Task: estimate the PBE+D3(BJ) result for trigonal ordered WS₁.₅Se₀.₅ [P3̄m1, #164].
Answer: cell length a 3.183 Å and lattice constant c 24.61 Å

In experiments on CuSbS2 (Pnma), a = 6.021, b = 3.802, c = 14.501 Å (orthorhombic chalcostibite, powder XRD, on the paper's own axes) and the density is 4.959 g/cm³ (chalcostibite, natural mineral, specific gravity).
Task: estimate the PBE result for chalcostibite CuSbS₂.
Answer: cell length a 6.135 Å, lattice parameter b 3.834 Å, lattice constant c 14.49 Å, crystallographic density Dx 4.862 g/cc, mean NN distance 2.353 Å and smallest interatomic separation 2.299 Å

Q: What does PBEsol give for a chlorine-for-oxygen substitution (next to 4 Zn) in hexagonal CdZn₂O₃ [P6₃mc, #186] (1 out of 18)?
A: The cell length a is 3.360 Å, the lattice constant c is 16.74 Å, the average bond length at the dopant site (4 nearest neighbors) is 2.450 Å and the relative variation of the volume per atom is 3.312 %.

Task: estimate the PBE result for Ge substituting for Al in AlSb [P3m1] (1 in 18).
Answer: cell length a 4.405 Å, lattice constant c 7.230 Å, average bond length at the dopant site (4 nearest neighbors) 2.759 Å and relative variation of the volume per atom 0.450 %

Task: estimate the PBE result for a selenium-for-phosphorus substitution (site 1 of 2) in trigonal Ga₃PSb₂ [P3m1, #156] (1 out of 6).
Answer: cell length a 4.253 Å, lattice constant c 20.84 Å, average bond length at the dopant site (4 nearest neighbors) 2.707 Å and relative variation of the volume per atom 1.374 %

Task: estimate the r2SCAN result for monoclinic Hf₂Ta₂NbC₅ [C2/m, #12].
Answer: cell length a 10.63 Å, lattice parameter b 3.204 Å and lattice constant c 7.846 Å

Task: estimate the PBE result for a zirconium-for-niobium substitution in orthorhombic NbCrP [Pnma, #62] (doped with 12.5% zirconium) (remark: doubtful: the cells may differ in a second way, such as a distortion that only some of them made, so their differences needn't come from the stated change).
Answer: cell length a 6.310 Å, lattice parameter b 3.524 Å, lattice constant c 7.419 Å and relative variation of the volume per atom 0.846 %

Task: estimate the r2SCAN result for a gallium-for-aluminum substitution in wurtzite AlN [P6₃mc, #186] (1 out of 24).
Answer: cell length a 3.108 Å, lattice constant c 4.986 Å, average bond length at the dopant site (4 nearest neighbors) 1.945 Å and relative variation of the volume per atom 0.422 %